We ran revPBE0 on substitutional Br on the Cl site in K2OsO2Cl4 (#139) (1 of 16 replaced) and found that its calculated largest energy gap near the Fermi level is 4.177 eV and its calculated HOMO-LUMO gap is 4.177 eV.

We ran DFT (LDA) on a neutral B interstitial defect in CrNi3Te4 (#215) (periodic cell with 32 atoms) and found that its density of electronic states g(E) within roughly 0.4 eV on either side of the Fermi level is 0.717 states/eV per atom, its net spin magnetization integrated over the cell is 0.000 μ_B and its maximum local spin moment is 0.000 μ_B.

When a (001) slab of Ti2Sn (#63) (4.4 Å thick layer) is calculated with BEEF-vdW, the work function Φ is 4.2 eV.

We ran DFT (LDA) on scheelite-type potassium pertechnetate (remark: doubtful: it includes the strain energy of another functional's geometry) and found that its formation enthalpy is -2.0 eV/atom. Experiment gives it a formation enthalpy of -1022 kJ/mol, or -1.766 eV/atom (assessed cycle from measured solution and combustion enthalpies).

We ran DFT-r2SCAN on PtFe (#51) and found that its density of electronic states g(E) within roughly 0.4 eV on either side of the Fermi level is 0.704 states/eV per atom, its spin polarisation near the Fermi level is -58.12 % and its maximum local spin moment is 3.211 μ_B. In experiments on PtFe (CuAuI type, P4/mmm), the ordered moment is 2.8 μB (for Fe, 300 K, ordered, moment parallel to c, neutron diffraction).

We ran DFT-r2SCAN on a (110) slab of TiPtAu (#129) (9.5 Å thick layer) and found that its E_surf is 1.5 J/m².

We ran MACE-MPA-0 (machine-learned potential) on Al substituting for Fe (site 2 of 2) in MnFe6Ga (P-6m2) (1 in 18) and found that its substitution energy is -0.6 eV.

When a neutral vacancy on the Sc sublattice in ScHfN2 (#166) (periodic cell with 28 atoms) is calculated with DFT-r2SCAN, the density of electronic states g(E) within roughly 0.4 eV on either side of the Fermi level is 0.193 states/eV per atom.

When substitutional Ag on the Cd site (site 1 of 4) in Cd4Zn3Te7 (#160) (1 of 12 replaced) is calculated with DFT-r2SCAN, the substitution energy is 1.4 eV.

When BaSrY2O5 (Cm) is calculated with DFT-PBEsol, the S-wave velocity of the polycrystalline material is 2.918 km/s and the Debye temperature from elastic constants is 382.4 K.

We ran EV93 on substitutional Al on the Nb site (3-fold site) in Ba5Nb4O15 (#164) (1 of 4 replaced) and found that its net spin magnetization integrated over the cell is 2.008 μ_B and its maximum local spin moment is 0.526 μ_B.

We ran TM on the (100) surface of Z-phase TaCrN (P4/nmm) (4.5 Å film) (remark: doubtful: it includes the strain energy of another functional's geometry) and found that its E_surf is 3.5 J/m².

We ran optB86b-vdW on HfAgCu (#123) and found that its calculated bandgap energy is 0.0 eV.

When substitutional Sb on the Si site in Sc4SiTe3 (#139) (1 of 4 replaced) is calculated with DFT-r2SCAN, the a-axis length is 5.800 angstrom, the length of lattice vector c is 11.74 angstrom, the average distance from the impurity site to the 6 nearest atoms is 3.011 angstrom and the per-atom volume change ΔV/V_0 is 1.162 %.

We ran DFT-PBEsol on Fe3Co2 (I4/mmm) and found that its density of electronic states g(E) within roughly 0.2 eV on either side of the Fermi level is 0.709 states/eV per atom, its spin polarisation near the Fermi level is -59.68 % and its maximum local spin moment is 2.715 μ_B.

We ran DFT-HSE06 on the (11-20) surface of CuFeSb (R3m) (4.1 Å film) and found that its density of electronic states g(E) within roughly 0.2 eV on either side of the Fermi level is 0.162 states/eV per atom, its spin polarisation near the Fermi level is 47.43 % and its maximum local spin moment is 3.412 μ_B.

When a (110) slab of W2Mo3 (#139) (8.9 Å thick layer) is calculated with r2SCAN+SOC, the density of electronic states g(E) within roughly 0.2 eV on either side of the Fermi level is 0.743 states/eV per atom.

When AlNbO4 (F-43m) is calculated with DSH, the calculated largest energy gap near the Fermi level is 9.514 eV and the calculated HOMO-LUMO gap is 9.514 eV.

When Na3BaCa2Sb2Bi (#38) is calculated with DFT-PBEsol, the formation enthalpy is -0.8 eV/atom.

We ran DFT-PBEsol on substitutional Bi on the Ge site in MgLa2GeO6 (#148) (1 of 7 replaced) and found that its net spin magnetization integrated over the cell is 1 μ_B and its maximum local spin moment is 0.174 μ_B.

We ran DFT-r2SCAN on Ra substituting for Cs (10-fold site) in Cs3MnI5 (I4/mcm) (1 in 12) and found that its a-axis length is 10.15 angstrom, its length of lattice vector c is 16.66 angstrom, its average distance from the impurity site to the 10 nearest atoms is 3.967 angstrom and its per-atom volume change ΔV/V_0 is -2.353 %.

When Mg3La3Cu3As2P4 (#8) is calculated with AM05 (remark: doubtful: it includes the strain energy of another functional's geometry), the formation enthalpy is -0.9 eV/atom.

We ran DFT-HSE06 on a (11-20) slab of AgIn3 (#187) (9.7 Å thick layer) (remark: doubtful: it includes the strain energy of another functional's geometry) and found that its E_surf is 0.3 J/m².

When a thin (101)-oriented layer of Th2Ge (ca. 12 Å thick, outermost germanium exchanged for gallium) is calculated with DFT-PBEsol, the density of electronic states g(E) within roughly 0.2 eV on either side of the Fermi level is 1.106 states/eV per atom.

When Sc3IrGa5 (#189) is calculated with PET-MAD-S 1.6 (machine-learned potential), the arithmetic mean of the Voigt and Reuss shear moduli is 65.53 GPa, the VRH-averaged elastic modulus E is 160.6 GPa, the stiffness matrix element C11 is 167.8 GPa, the stiffness matrix element C12 is 42.75 GPa, the stiffness matrix element C13 is 67.94 GPa and the stiffness matrix element C33 is 190.8 GPa.

We ran HISS on substitutional C on the O site in scrutinyite (lead dioxide) (1 of 16 replaced) and found that its calculated largest energy gap near the Fermi level is 1.330 eV and its calculated HOMO-LUMO gap is 1.330 eV. Measurements on undoped PbO2 (β, P42/mnm) find an optical gap of 1.7 eV.

We ran r2SCAN+D3(BJ) on a (010) slab of CsAgS3 (#15) (12.9 Å thick layer) and found that its calculated minimum direct energy gap is 1.925 eV.

When a neutral vacancy on the N sublattice in Al8NP7 (#115) (periodic cell with 64 atoms) is calculated with DFT-HSE06 (remark: doubtful), the net spin magnetization integrated over the cell is 0.250 μ_B and the maximum local spin moment is 0.008 μ_B.

We ran DFT (LDA) on Ti4MoAl3 (#8) and found that its density of electronic states g(E) within roughly 0.4 eV on either side of the Fermi level is 0.883 states/eV per atom.

When Ru3Pt5Al8 (Pm-3m) is calculated with LAK (remark: doubtful), the density of electronic states g(E) within roughly 0.4 eV on either side of the Fermi level is 0.404 states/eV per atom.

When substitutional Cu on the Ni site in CdI2-type nickel dioxide (1 of 9 replaced) is calculated with B3PW91, the calculated HOMO-LUMO gap is 0.000 eV, the net spin magnetization integrated over the cell is 1 μ_B and the maximum local spin moment is 0.607 μ_B.

We ran AM05 on substitutional W on the Fe site (next to 4 Fe and 4 Si) in triiron silicide (#225) (1 of 24 replaced) and found that its density of electronic states g(E) within roughly 0.4 eV on either side of the Fermi level is 0.864 states/eV per atom, its spin polarisation near the Fermi level is -3.05 %, its net spin magnetization integrated over the cell is 39.44 μ_B and its maximum local spin moment is 2.545 μ_B.